{"formula": "Bi2O2S", "sg": "P-3m1", "case": "-2% biaxial strain in the (0001) plane", "xc": "SOGGA11", "remark": "without LO-TO splitting", "highest zone-center phonon frequency [cm⁻¹]": 375}
{"formula": "ZnGaAlS2O2", "sg": "C2, no. 5", "case": "biaxial ε∥ = +2%, (001) plane", "xc": "HSE06", "theoretical smallest direct gap [eV]": 2.783, "energy relative to the unstrained cell [meV/atom]": 6.711, "mean in-plane stress, positive in tension [GPa]": 3.122}
{"formula": "TaNbGaB", "sg": "Cm, no. 8", "xc": "HISS", "volume [Å³ per atom]": 14.8}
{"formula": "Ag2Au", "sg": "I4/mmm, no. 139", "xc": "HSE06", "theoretical band gap [eV]": 0.00}
{"formula": "Pb2ZnSnSe4", "sg": "P2/m", "xc": "MACE-MPA-0 (machine-learned potential)", "bulk modulus [GPa]": 51}
{"formula": "dicesium plutonium hexachloride (Cs2PuCl6)", "sg": "P-3m1, no. 164", "case": "biaxial ε∥ = +2.4%, (11-20) plane", "experiment": "unstrained Cs2PuCl6 (P-3m1): volume = 32.26 Å³/atom (diffraction)", "xc": "PET-OMat-S (machine-learned potential)", "volume [Å³ per atom]": 36.5}
{"formula": "ScRuNiGa", "sg": "F-43m, no. 216", "xc": "HSE06", "theoretical band gap [eV]": 0.00}
{"formula": "CaCu5Si", "sg": "P4/mmm, no. 123", "xc": "PBEsol", "lowest optical phonon at the zone centre (negative if imaginary) [cm⁻¹]": -54.01}